DFT results

| formula | space group | case | expt. | functional | remark | highest zone-center phonon [cm-1] |
|---|---|---|---|---|---|---|
| AlCuNb2 | Pmmm, #47 | - | - | DFT (PBEsol) | without LO-TO splitting | 352 |
| RuOS | Cmmm, #65 | - | - | MACE-MPA-0 (machine-learned potential) | doubtful: it relaxed to a cell whose proportions differ from the given one's by over 8%; without LO-TO splitting | 494 |
| wurtzite cadmium(II) selenide | P6_3mc, #186 | - | - | DFT-LDA | without LO-TO splitting | 192 |
| HfZr | P-6m2 | - | - | DFT (PBEsol) | without LO-TO splitting | 128 |
| PbInLi2 | Fm-3m, #225 | - | - | DFT (PBEsol) | without LO-TO splitting | 279 |
| delta-tungsten monocarbide | - | - | - | PET-MAD-S 1.6 (machine-learned potential) | without LO-TO splitting | 591 |
| GeAsSe | - | ultrathin sheet, biaxial in-plane strain ε = +3% | - | r2SCAN meta-GGA | without LO-TO splitting | 316 |
| GeBi2Te4 | I-4m2, #119 | - | GeBi2Te4 (R-3m): highest zone-centre phonon = 159.8 cm⁻¹ (single crystal, 4 K, Raman scattering) | GFN1-xTB (tight binding) | without LO-TO splitting | 148 |
| Ag2CdSn | P3m1 | - | - | MACE-MPA-0 (machine-learned potential) | without LO-TO splitting | 133 |
| AlB2-type TiB2 | P6/mmm | +3.38% shear strain between [0001] and [1-100] | - | DFT (PBE) | without LO-TO splitting | 884 |
| VTiO4 | Pnc2, #30 | - | - | MACE-MPA-0 (machine-learned potential) | without LO-TO splitting | 715 |
| Zr2BiLiO6 | P4/mmm, #123 | - | - | MACE-MPA-0 (machine-learned potential) | without LO-TO splitting | 774 |